DFT-PBE run on ScAlCTe (R3m), (11-20) surface, 11.4 Å film finished: ionization potential (IP) = 4.4 eV
DFT-r2SCAN run on NbMoN2 (No. 156), neutral oxygen in an interstitial position (O_{i}), 32-atom supercell finished: density of states within about 0.4 eV of the Fermi energy = 0.315 states/eV per atom
DFT-PBE run on HfSiO4 (C2) finished: mean atomic volume = 20 Å3/atom [experiment: HfSiO4 (I41/amd): volume 10.73 Å³/atom (diffraction)]
DFT-PBEsol run on zirconium digermanide(001) surface (No. 63), slab thickness = 7.5 Å finished: calculated E_g = 0.0 eV [experiment: bulk ZrGe2 (oC12 (ZrSi2), Cmcm): band gap 0 eV (a metal, no gap)]
DFT (LDA) run on BiSb3Te6, two-dimensional crystal finished: electron affinity (EA) = 4.5 eV
DFT (LDA) run on IrPt (No. 166) finished: enthalpy of formation = 0.1 eV/atom
DFT-PBE run on defect chalcopyrite cadmium selenogallate finished: Hill-averaged shear modulus G_H = 18.62 GPa, VRH Young's modulus = 46.71 GPa, C11 = 47.33 GPa, C12 = 20.21 GPa, C13 = 25.81 GPa, C33 = 47.75 GPa
DFT (LDA) run on MnAlO2Cl2 (No. 25) finished: total magnetic moment per atom = 0.7 μB per atom